compound, space group, system, method, result, measured
body-centered cubic K, -, -0.8% (110) biaxial strain, r2SCAN, resistivity at 300 K 3.2 μΩ cm, "unstrained K (Im-3m): resistivity 6.29 μΩ cm (273 K, printed as conductivity)"
In3BP4, "P-43m, cubic", -, GFN1-xTB (tight binding), volume 22.4 Å³/atom, -
Cd3HgS4, P-4m2, -, PBEsol0, theoretical smallest direct gap 2.040 eV, -
MoTiGe2Si2, "F222, orthorhombic", -, r2SCAN, "density of states within about 0.2 eV of the Fermi level 0.387 states/eV per atom; shear modulus (Hill average) 110.3 GPa; Young's modulus (Hill average) 267.7 GPa; Drude plasma energy (mean over directions) 3.227 eV; resistivity times mean free path, ρλ (mean over directions) 20.70 10⁻¹⁶ Ω m²; Poisson's ratio (Hill average) 0.214", -
hexagonal La2O3, P-3m1, -, PBE, volume 16.7 Å³/atom, La2O3 (Ia-3): volume 18.62 Å³/atom (diffraction)
fluorite-type CoSi2, -, under uniaxial strain of -3% in the [001] direction, r2SCAN, theoretical band gap 0.00 eV, -
WMoCSi, "P3m1, trigonal", -, AM05, "density of states within about 0.2 eV of the Fermi level 0.348 states/eV per atom; mean Fermi velocity 4.412 10⁵ m/s; Drude plasma energy (mean over directions) 4.035 eV; Drude plasma energy (in the basal plane) 3.627 eV; Drude plasma energy (along c) 4.747 eV; resistivity times mean free path, ρλ (mean over directions) 15.19 10⁻¹⁶ Ω m²", -
monoclinic ZrO2, -, -, PBEsol, elastic Debye temperature 575.8 K, -
AlBN2, "P-4m2, tetragonal", +1% (110) biaxial strain, optB88-vdW, "hole mass (harmonic mean over directions) 0.718 m_e; energy relative to the unstrained cell 2.234 meV/atom; mean in-plane stress, positive in tension 4.469 GPa", -
NbTa3, P4/mmm, -, r2SCAN, "resistivity times mean free path, ρλ (mean over directions) 4.364 10⁻¹⁶ Ω m²; resistivity times mean free path, ρλ (in the basal plane) 4.458 10⁻¹⁶ Ω m²; resistivity times mean free path, ρλ (along c) 4.188 10⁻¹⁶ Ω m²; Poisson's ratio (Hill average) 0.364; longitudinal speed of sound in a polycrystal 4.318 km/s; transverse speed of sound in a polycrystal 1.997 km/s", -
Bi2O2Se, I4/mmm, +0.75% biaxial strain in the (001) plane, r2SCAN, hole mass (harmonic mean over directions) 0.526 m_e, "unstrained Bi2O2Se (I4/mmm): hole mass 2.41 m_e (single crystal, longitudinal, ARPES)"
BN, "Fmm2, orthorhombic", -3% (010) biaxial strain, GFN1-xTB (tight binding), volume 8.8 Å³/atom, unstrained BN (F-43m): volume 5.91 Å³/atom (diffraction)